{"formula": "Y2GaSbO7", "sg": "#74", "xc": "r2SCAN, averaged at 300 K", "mean hole mass [mₑ]": 1.60}
{"formula": "SrAl2SiO6", "sg": "#63", "case": "temperature: 300", "xc": "r²SCAN", "share of the heat-carrying phonons' scattering that is by four-phonon collisions at 300 K by the Boltzmann equation in r2SCAN [%]": 3, "free path beyond which half of the heat is carried at 300 K by the Boltzmann equation in r2SCAN [nm]": 23.2}
{"formula": "CsNbB2O6", "sg": "#31", "xc": "r2SCAN+rVV10", "magnetic moment [μB/atom]": 0.00}
{"formula": "anti-PbCl2-type dicesium selenide", "xc": "HSE06+D3", "formation energy [eV/atom]": -1.29}
{"formula": "Au2SO4", "sg": "Ccce", "xc": "r2SCAN+D4", "electron effective mass [m_e]": 0.80}
{"formula": "Ge2Cl", "sg": "#164", "xc": "r2SCAN+D4", "formation energy [eV/atom]": -0.44}
{"formula": "hexagonal Na3Sb", "sg": "P63/mmc", "measured": "volume = 29.48 Å³/atom (diffraction)", "xc": "r2SCAN+rVV10", "volume [Å³/atom]": 28.8}
{"formula": "potassium iodate", "sg": "#7", "measured": "KIO3 (P1): static permittivity = 16.9 (at 2 MHz)", "xc": "r²SCAN", "static dielectric constant": 8.4}
{"formula": "NbRh", "sg": "Pmma", "measured": "volume = 15.25 Å³/atom (diffraction)", "xc": "r²SCAN", "volume [Å³/atom]": 15.7}
{"formula": "CaZnNF", "sg": "#166", "xc": "r²SCAN", "density [g/cm³]": 4.52, "energy above competing phases [meV/atom]": 52, "cohesive energy [eV/atom]": 4.19}
{"formula": "CuZn2GaS4", "sg": "I-42m", "xc": "r²SCAN", "density [g/cm³]": 4.27, "energy above competing phases [meV/atom]": 3}
{"formula": "Hg2CdS2Br2", "sg": "#24", "xc": "r2SCAN+rVV10", "formation energy [eV/atom]": -0.57}
{"formula": "lithium monoboride", "sg": "#194", "xc": "r2SCAN+rVV10", "formation energy [eV/atom]": -0.20}
{"formula": "PdCdSb", "sg": "F-43m", "xc": "r²SCAN", "share of sunlight that a flat surface absorbs [%]": 41, "transmittance of daylight through a film 200 nm thick [%]": 0.0}
{"formula": "Ti2NbN3", "sg": "Immm", "xc": "r²SCAN", "magnetic moment [μB/atom]": 0.00}
{"formula": "Li2Be3Si", "sg": "#194", "xc": "r²SCAN", "computed band gap [eV]": 0.00}
{"formula": "α-trilithium nitride", "xc": "the Wannier-Mott model (on r2SCAN's masses and permittivity)", "radius of the exciton by the Wannier-Mott model [Å]": 11.0, "binding energy of the exciton by the Wannier-Mott model [eV]": 0.128}
{"formula": "Sn2(SO4)F2", "sg": "#15", "xc": "HSE06", "computed band gap [eV]": 4.65}
{"formula": "Sc2HfZrN4", "sg": "P4/mmm", "xc": "PBEsol", "volume [Å³/atom]": 11.3}
{"formula": "Al3NbV2O12", "sg": "#12", "xc": "r²SCAN", "density [g/cm³]": 3.92, "energy above competing phases [meV/atom]": 13, "cohesive energy [eV/atom]": 6.29}
{"formula": "scandium oxide bromide", "sg": "#59", "case": "gap: own, wavelength: 589, thickness: 500", "xc": "r2SCAN+D4", "birefringence at 589 nm": 0.235, "Abbe number": 20.2}
{"formula": "Sr2MgH6", "sg": "#164", "xc": "HSE06", "computed band gap [eV]": 3.72}
{"formula": "Sn3Se2Br2", "sg": "#166", "xc": "r2SCAN+rVV10", "density [g/cm³]": 5.37, "energy above competing phases [meV/atom]": 59, "cohesive energy [eV/atom]": 3.25}
{"formula": "Ga2SiF6", "sg": "#164", "xc": "r2SCAN+rVV10", "volume [Å³/atom]": 13.3}
{"formula": "CaTiOF4", "sg": "P21/c", "xc": "r²SCAN", "density [g/cm³]": 3.08, "energy above competing phases [meV/atom]": 9, "cohesive energy [eV/atom]": 5.72}
{"formula": "TmOBr", "sg": "#166", "case": "temperature: 300", "xc": "Boltzmann equation in r2SCAN+rVV10", "mean lattice thermal conductivity at 300 K by the Boltzmann equation in r2SCAN [W/(m K)]": 12.26, "lattice thermal conductivity in its worst direction at 300 K by the Boltzmann equation in r2SCAN [W/(m K)]": 1.63, "ratio of the lattice thermal conductivity in r2SCAN with dispersion forces at 300 K in the best direction to that in the worst": 10.8, "mean width of the phonons, as a share of their frequency, in r2SCAN with dispersion forces at 300 K [%]": 0.9, "share of the lattice thermal conductivity that is tunnelling between modes at 300 K by the Boltzmann equation in r2SCAN [%]": 1}
{"formula": "NbP3", "sg": "Pnma", "xc": "r²SCAN", "density [g/cm³]": 4.68, "energy above competing phases [meV/atom]": 119, "cohesive energy [eV/atom]": 4.61, "states at Fermi level [per eV per atom]": 0.05}
{"formula": "Ni2Po2I", "sg": "R-3m", "xc": "r²SCAN", "volume [Å³/atom]": 24.4}
{"formula": "Sc3SnC", "sg": "Pm-3m", "xc": "linear response in PBEsol", "electron-phonon coupling λ": 0.17}
{"formula": "Li2PdAu", "sg": "#139", "xc": "phonons alone in r2SCAN, at 300 K", "mean free path of electrons at 300 K [nm]": 30.9}
{"formula": "dirhenium pentoxide", "sg": "#10", "case": "non-spin-polarized", "measured": "Re2O5 (tetragonal): density = 7 g/cm³", "xc": "r²SCAN", "density [g/cm³]": 8.61, "states at Fermi level [per eV per atom]": 0.239}
{"formula": "Na3SbS3", "sg": "R3m", "xc": "r2SCAN+rVV10", "magnetic moment [μB/atom]": 0.00}